First-principles data

Q: What does PET-OMat-S (machine-learned potential) give for B2GeNp (R-3m)?
A: The energy of formation is 0.34 eV per atom.

Task: estimate the PBEsol result for O8Sr2V3 (C2/m).
Answer: volume 12.7 Å³ per atom

Task: estimate the r²SCAN+SOC result for lead ferrotantalate (Pb2FeTaO6) (P4/mmm) ((110) biaxial strain, ε = -3.6%) (remark: not the ground state).
Answer: density of states within about 0.2 eV of the Fermi level 0.088 states/eV per atom, largest spin moment on one atom 4.057 μB and largest orbital moment on one atom, in size 0.024 μB
Experiment gives unstrained Pb2FeTaO6 (alloy, R3m) an ordered moment of 3.08 μB (for Fe, 10 K, neutron powder diffraction).

Q: What does LDA give for GeHfO6Sn2 (R3) (at the lattice parameters of Sn2HfSiO6)?
A: The calculated band gap is 1.81 eV.

Task: estimate the MACE-MPA-0 (machine-learned potential) result for La4RhLi2In (R-3m).
Answer: lowest optical phonon at the zone centre (negative if imaginary) 34.18 cm⁻¹

Task: estimate the LDA result for Heusler Fe2SnTi.
Answer: volume 12.9 Å³ per atom
As measured, it has a volume of 14.01 Å³/atom (diffraction).

Q: What does HSE12s give for Sc4PtNi2Al (R-3m) (-0.5% biaxial strain in the (0001) plane)?
A: The calculated band gap is 0.00 eV.

Q: What does PBEsol give for As4Si3 (P-43m) ([111] axis strained uniaxially by -3%) (remark: without LO-TO splitting)?
A: The top optical phonon is 430 cm⁻¹.

Q: What does r²SCAN give for Al4GaZn3 (R-3m) ([1-100]–[11-20] shear strain: +3.6%)?
A: The calculated band gap is 0.00 eV.

Q: What does r²SCAN give for In7P6Sb (Cm)?
A: The lattice constant a is 14.05 Å, the lattice constant b is 4.241 Å, the lattice constant c is 12.71 Å, the density is 4.897 g/cm³, the mean distance to the nearest neighbour is 2.573 Å and the β of the conventional cell is 95.68 °.

Q: What does PBEsol give for Ga4In3P3Sb4 (R3m) ([0001] axis strained uniaxially by +2.25%)?
A: The energy relative to the unstrained cell is 3.994 meV/atom and the uniaxial stress, positive in tension is 2.022 GPa.

Task: estimate the r²SCAN result for RbS2Sc (P63/mmc).
Answer: mean electron mass 0.71 electron masses

Q: What does r²SCAN+SOC give for MgGa2SnN4 (Pmm2)?
A: The energy of formation is -0.33 eV per atom.

Q: What does HSE06 give for alpha-tellurium(IV) oxide ((001) in-plane biaxial strain of +3%, no out-of-plane cell relaxation)?
A: The mean electron mass is 0.87 electron masses.

Q: What does r²SCAN give for Co3FePd (P-1) (ordering with P-1 symmetry, 62% of pairs unlike)?
A: The net moment is 1.73 μB per atom.

Q: What does MACE-MPA-0 (machine-learned potential) give for BaPb2Zn (I4/mmm) (remark: without LO-TO splitting)?
A: The top optical phonon is 114 cm⁻¹.